Computed values

Calculations on the (11-20) surface of WC-type HfS (space group P-6m2) (8.4 Å film) with r2SCAN+SOC yield a workfunction of 3.6 eV. With GAM, we obtain for orthorhombic Cd2ZnSe3 (space group Cmc21, No. 36) a theoretical minimum direct band gap of 0.897 eV. As measured, Cd2ZnSe3 (alloy, P63mc) has a band gap of 1.99 eV (295 K, photoluminescence). With HISS, we obtain for the (10-10) rhombohedral Mg3VRh4 surface (space group R-3m, No. 166) (5.0 Å thick layer) a workfunction of 3.9 eV. With r2SCAN+rVV10, we obtain for a S-on-Cl substitution (SCl) in cubic K4MnCl6 (space group Im-3m, No. 229) (1 out of 18) a ΔE_sub of 2.5 eV. With RS-DDH, we obtain for Rb4AuBr3 (space group Cmmm) a theoretical largest E_g near the Fermi energy of 5.201 eV and a theoretical energy separation between the highest filled and lowest empty states of 5.201 eV. Calculations on monoclinic ScGa2AlO6 (space group C2/c, No. 15) with r2SCAN yield a theoretical largest E_g near the Fermi energy of 3.890 eV and a theoretical energy separation between the highest filled and lowest empty states of 3.890 eV. Calculations on a Li-on-Cu substitution (LiCu) in chalcopyrite CuGaS2 (1 out of 10) with PBEsol yield a ΔE_sub of -1.7 eV. Calculations on tetragonal NiCu3 (space group I4/mmm, No. 139) with r2SCAN yield a density of states within about 0.4 eV of the Fermi energy of 0.561 states/eV per atom. With PBEsol, we obtain for In substituting for Au (site 4 of 5) in Sr4Au5Ge3 (space group Cm) (1 in 15) a ΔE_sub of 0.4 eV. With r2SCAN+SOC, we obtain for the (11-20) rhombohedral Sc2AsSe surface (space group R-3m, No. 166) (3.8 Å thick layer) a density of states within about 0.2 eV of the Fermi energy of 0.720 states/eV per atom. With r2SCAN, we obtain for the (11-20) surface of YNiAl4Ge2 (space group R-3m) (8.1 Å film) a workfunction of 4.3 eV. With PBEsol, we obtain for a neutral Cu-on-Nb antisite in NbCu2 (space group P63/mmc) (36-atom cell, Cu-rich) a formation enthalpy of 0.3 eV. Calculations on a Zn-on-Ga substitution (ZnGa) (12-fold site) in tetragonal CaPtGa5 (space group P4/mmm, No. 123) (1 out of 20) with HSE06 (remark: doubtful: it includes the strain energy of another functional's geometry) yield a ΔE_sub of 0.2 eV. With HSE06, we obtain for a neutral vacancy on the Si sublattice (VSi) (site 2 of 4) in monoclinic TiSi2C3 (space group Cm, No. 8) (48-atom simulation cell) a mean outward relaxation of the nearest neighbours around the defect of -0.819 Å and a largest displacement of a host atom of 2.402 Å. With r2SCAN+rVV10, we obtain for orthorhombic GeO (space group Imm2, No. 44) an orientationally averaged effective hole mass (harmonic average) of 1.260 m₀. With HSE06, we obtain for the neutral O interstitial (O_i) in orthorhombic Zn6SSe5 (space group Pmm2, No. 25) (24-atom simulation cell) a largest displacement of a host atom of 0.684 Å. Calculations on a Sb-on-Bi substitution (SbBi) (site 2 of 2) in rhombohedral SrBi2ZrO6 (space group R3, No. 146) (1 out of 8) with HISS yield a theoretical largest E_g near the Fermi energy of 4.633 eV and a theoretical energy separation between the highest filled and lowest empty states of 4.633 eV. With PBEsol, we obtain for the (100) tetragonal ordered CdSe0.5Te0.5 surface (space group P4/nmm, No. 129) (4.2 Å thick layer) a surface energy γ of 0.3 J m⁻². Calculations on orthorhombic CaRh2B2 (space group Fddd, No. 70) with TPSS yield a density of states within about 0.4 eV of the Fermi energy of 0.228 states/eV per atom. Calculations on a (10-10) surface slab of Mn3Ga (thickness of about 9 Å, with substitution of the outermost Ga by Zn) with PBEsol (remark: doubtful) yield a magnetic moment of 0.4 μB per atom. Calculations on a Ti-on-Ta substitution (Ti_Ta) in hexagonal Ta2V3Rh (space group P63/mmc, No. 194) (1 out of 12) with HSE06 yield a density of states within about 0.4 eV of the Fermi energy of 0.638 states/eV per atom. Calculations on a Pt-on-Rh substitution (PtRh) in tetragonal RhCoNiAl3 (space group P4mm, No. 99) (1 out of 4) with SCAN+rVV10 yield a density of states within about 0.4 eV of the Fermi energy of 0.314 states/eV per atom, a DOS spin polarization near E_F of 10.43 % and a largest atomic spin magnetic moment of 0.938 Bohr magnetons. Calculations on rhombohedral PbZrO3 (space group R-3c, No. 167) with MACE-MPA-0 (machine-learned potential) yield a volume of 15 A^3/atom. Experimentally, PbZrO3 (Pbam) has a volume of 14.27 Å³/atom (100 K, diffraction). Calculations on orthorhombic ordered In0.5Ga0.5N (space group Amm2, No. 38) with r2SCAN yield a unit-cell parameter a of 3.340 Å, a lattice parameter b of 13.47 Å and a unit-cell parameter c of 9.484 Å.